Simulation summary

Ti3Cu2In3 [P-62m], +1.6% biaxial strain in the (0001) plane; DFT-HSE06; N(E) within ~0.2 eV of E$_{F}$: 0.393 states/eV per atom; degree of spin polarisation around E$_{F}$: -76.40 %; maximum site-projected spin moment: 0.298 μB
N [P6$_{3}$/mmc], at 1.5 GPa; HSE06+D3 (remark: doubtful: two programs disagree under rev-vdW-DF2); directionally averaged hole effective mass (harmonic mean): 2.538 m0
SnZnSSe [P3m1]; DD-RSH-CAM; theoretical band-gap energy: 1.5 eV
AuGaS$_{2}$ [I$\bar{4}$2d]; TASK; directionally averaged hole effective mass (harmonic mean): 0.372 m0
CaAu4In2Sn [R-3m]; DFT-HSE06; E$_{form}$: -0.3 eV atom⁻¹
ordered Mg$_{0.25}$Zn$_{0.75}$Se [P$\bar{4}$m2]; DFT-PBEsol; mass per unit volume: 4.777 g/cc; average nearest-neighbour interatomic distance: 2.462 Å; length of lattice vector a: 4.032 Å; unit-cell parameter c: 11.47 Å; ⟨d$_{NN}$⟩ (Mg site, 4-fold coordination): 2.550 Å
Bi$_{2}$SbSe$_{4}$ [Imma]; DFT-PBEsol; N(E) within ~0.4 eV of E$_{F}$: 0.338 states/eV per atom; Hill-averaged shear modulus G$_{H}$: 15.08 GPa; polycrystalline Young's modulus (Hill): 40.77 GPa; Hill-averaged Poisson ratio: 0.352; longitudinal sound velocity v$_{l}$ (polycrystalline): 3.061 km s⁻¹; transverse wave speed c$_{T}$ in a polycrystalline solid: 1.462 km s⁻¹
SrMoTeO$_{6}$ [P312], on the lattice of SrMnTeO6; DFT-PBEsol; single-crystal elastic constant C33: 142.6 GPa; single-crystal elastic constant C44: 49.66 GPa; Hill-averaged Poisson ratio: 0.403; longitudinal sound velocity v$_{l}$ (polycrystalline): 5.694 km s⁻¹; transverse wave speed c$_{T}$ in a polycrystalline solid: 2.297 km s⁻¹; Debye temperature from elastic constants: 326.4 K
K$_{2}$HgSiTe$_{4}$ [P4/nbm], P-42m order with 100% unlike pairs; DFT-HSE06; mass per unit volume: 4.967 g/cc; average nearest-neighbour interatomic distance: 2.858 Å; length of lattice vector a: 8.632 Å; unit-cell parameter c: 7.333 Å
CuCdGaS$_{3}$ [Cc], P1 order with 71% unlike pairs; r²SCAN+D3(BJ); atomic volume: 20 Å3/atom
Sc$_{3}$As$_{2}$S [P$\bar{3}$m1]; DFT-r2SCAN; bulk elastic modulus: 94 GPa
ZrTa$_{2}$WC$_{4}$ [C2/m]; DFT-PBEsol; N(E) within ~0.2 eV of E$_{F}$: 0.367 states/eV per atom
LiYbSe$_{2}$ [R$\bar{3}$m]; DFT-HSE06 (remark: without LO-TO splitting); highest optical phonon frequency at Γ: 252 cm-1
SrAgAs [P6$_{3}$/mmc]; DFT-r2SCAN; mass per unit volume: 6.010 g/cc; average nearest-neighbour interatomic distance: 2.865 Å; length of lattice vector a: 4.537 Å; unit-cell parameter c: 8.381 Å; shortest distance between silver and a neighbouring atom: 2.620 Å [experimental value: a = 4.529 Å (X-ray diffraction)]
Cs4IrS4 [C2/m]; DFT-HSE06 (remark: not the ground state); shortest Cs–neighbor distance in the first coordination shell: 3.463 Å; d$_{max}$ from Cs to its first coordination shell: 4.056 Å
NaHg2GaS4 [Ama2]; DFT-PBEsol (remark: doubtful); directionally averaged hole effective mass (harmonic mean): 0.368 m0